Formula & Symmetry & Case & Functional & Result & experiment \\
\hline
Ga2Sr3O5I2 & #139 & - & a fit to the RPA's screening (on r²SCAN's bands) & inverse screening radius 1.33 Å⁻¹ & - \\
Co2CaGe2 & #139 & spin polarisation off & DFT (PBE) & crystal density 6.15 g/cm3; cohesive energy E_c 4.35 eV per atom; total DOS at the Fermi energy 0.42 per eV per atom & - \\
PaSmO4 & #141 & - & r2SCAN meta-GGA & formation energy -3.99 eV per atom & - \\
TmCaBC2 & #107 & (110) surface & RPBE & RPBE adsorption energy of H -0.13 eV & - \\
Lu2CaO4 & #63 & - & r2SCAN meta-GGA & cell volume per atom 13.3 Å^3/atom & Lu2CaO4 (Pnma): volume 13.29 Å³/atom (diffraction) \\
Rh4P3Te5 & #6 & - & r2SCAN meta-GGA & crystal density 7.73 g/cm3; cohesive energy E_c 4.08 eV per atom; total DOS at the Fermi energy 0.337 per eV per atom & - \\
ZrInY3N4 & #129 & - & r2SCAN meta-GGA & calculated E_g 0.00 eV & - \\
MgY2BaO5 & #71 & - & r2SCAN meta-GGA & modulus of rigidity 81 GPa; modulus of elasticity in tension 203 GPa & - \\
LuUSi & P4/nmm & - & r2SCAN meta-GGA & formation energy -0.52 eV per atom & - \\
IrThSb & #216 & - & r²SCAN+D4 & formation energy -1.04 eV per atom & - \\
ThPdTe & #129 & - & r²SCAN+rVV10 & net spin moment 0.00 μ_B/atom & - \\
RhAcGe & #129 & - & r2SCAN meta-GGA & net spin moment 0.00 μ_B/atom & - \\